Calculated properties

Se2 Te1 Zn3 (Cc), (010) facet, 6.1 Å thick layer by LDA → ionization potential 5.71 eV
Hf1 Nb1 Ta1 (P4/nmm) by r²SCAN → volume 19.4 Å³/atom
Mo4 Nb4 W3 (C2/m), (110) facet, 8.9 Å thick layer by HISS → density of states within about 0.2 eV of the Fermi level 0.542 states/eV per atom
Ca1 Cs1 P1 (P4/nmm), K replacing Ca, substituted fraction x = 1/8 by r²SCAN → substitution energy 2.84 eV
Hf3ZrCo4 (R-3m) by r²SCAN+rVV10 → density of states within about 0.4 eV of the Fermi level 0.468 states/eV per atom, spin polarisation near the Fermi level 63.78 %, largest spin moment on one atom 1.443 μB
Cu1 Ni5 (P4/mmm) by r²SCAN+rVV10 (remark: doubtful: it includes the strain energy of another functional's geometry) → formation energy 0.02 eV/atom
SrAu2AgGe, (010) film, about 9 Å thick ({100} on the underlying tetragonal axes), with Pb for the outermost Ge by r²SCAN → work function 3.51 eV
Cd1 Hg1 Se8 Zn6 (P-42m), neutral Se self-interstitial, calculated in a cell of 32 atoms by HSE06 → calculated widest gap near the Fermi level 1.397 eV, calculated gap between filled and empty levels 1.397 eV
C4 Fe1 Sc3 (Immm), (010) facet, 6.5 Å thick layer by HSE06 → density of states within about 0.2 eV of the Fermi level 0.255 states/eV per atom, spin polarisation near the Fermi level 3.48 %, largest spin moment on one atom 2.982 μB
Ga1 Mo1 Rh6 (P4/mmm) by r²SCAN+D3(BJ) → volume 13.7 Å³/atom
Nb2RhS6, neutral S vacancy (site 1 of 3) in a sheet, 45-atom cell by r²SCAN → work function 5.87 eV
Br2 Cl2 H2 Li1 Rb1 (C2) by PBEsol → electron effective mass 0.41 m_e
Sc2TeSe (P-6m2) by PET-OMat-S (machine-learned potential) → formation energy -1.37 eV/atom
Co2Ge3 (C2/c) by r²SCAN+rVV10 → density of states within about 0.2 eV of the Fermi level 0.386 states/eV per atom
Pb2TaRuO6 (R-3), (11-20) surface, 11.3 Å film by r²SCAN → largest spin moment on one atom 0.673 μB
YZnNiGe2 (I-4m2), Zr substituting for Y, 1 in 5 by r²SCAN → substitution energy 1.19 eV
Hg1 Rb1 Sb1 Se3 (P2_1/c) by PBEsol → calculated band gap 1.00 eV [observed: band gap 1.7 eV (powder, diffuse reflectance)]
Al1 As5 In6 P2 (Cm), neutral Al-on-P antisite (next to 4 In), 42-atom host supercell, chemical potentials taken from the elemental phases by PBEsol+D3 (remark: doubtful: it includes the strain energy of another functional's geometry) → formation energy 2.46 eV
Nb9AlB17 (Cm), middle pair by SevenNet-0 (machine-learned potential) → interaction energy of the pair (negative for attraction) -0.616 eV
Ag1 H4 K1 Tl2 (Imm2) by EV93 → electron effective mass 0.41 m_e
Se3 Y2 (C2/m), neutral missing Y atom (site 1 of 3), Se-rich environment, 30 atoms per supercell by WC (remark: doubtful: it includes the strain energy of another functional's geometry) → formation energy 3.32 eV
Al2 Ni1 Pt1 (I-4m2), neutral missing Pt atom, calculated in a cell of 36 atoms by OFR2 → density of states within about 0.4 eV of the Fermi level 0.283 states/eV per atom
P1 Pd1 Sr1 (I4_1md), (100) facet, 6.3 Å thick layer by PBEsol → surface energy 1.15 J/m2
AuCu3-type YbSn3 by HSE06 (remark: 4f levels left out) → calculated band gap 0.00 eV
Br2 Cl4 Pt1 Ra1 (C2) by r²SCAN → hole mass (harmonic mean over directions) 1.763 m_e, energy of mixing from RaPtCl6 and RaPtBr6 in the R-3m structure 8.574 meV/atom
Ni4 Ru1 (Immm), (010) facet, 5.3 Å thick layer by PET-OMat-S (machine-learned potential) → surface energy 2.48 J/m2
In2 Pd1 (I4/mcm), (100) facet, 6.5 Å thick layer by PBEsol → work function 4.09 eV
V7Cr (I4/mmm), (100) surface, 6.2 Å film by PBEsol → density of states within about 0.2 eV of the Fermi level 1.484 states/eV per atom
WCrCo2 (P4/mmm), Ta substituting for W, 1 in 8 by r²SCAN+SOC → density of states within about 0.4 eV of the Fermi level 0.804 states/eV per atom
Al1 Ga1 (Amm2), Cd replacing Al (next to 8 Al and 2 Ga), substituted fraction x = 1/15 by OFR2 (remark: doubtful: it includes the strain energy of another functional's geometry) → substitution energy 0.32 eV
Pt1 S3 Sn1 Te1 (P3m1), Br replacing S (site 2 of 3), substituted fraction x = 1/12 by SevenNet-l3i5 (machine-learned potential) (remark: doubtful: it includes the strain energy of another functional's geometry) → substitution energy 0.13 eV
C2 Zr3 (R-3m), (11-20) facet, 9.9 Å thick layer by HSE06 → density of states within about 0.2 eV of the Fermi level 0.500 states/eV per atom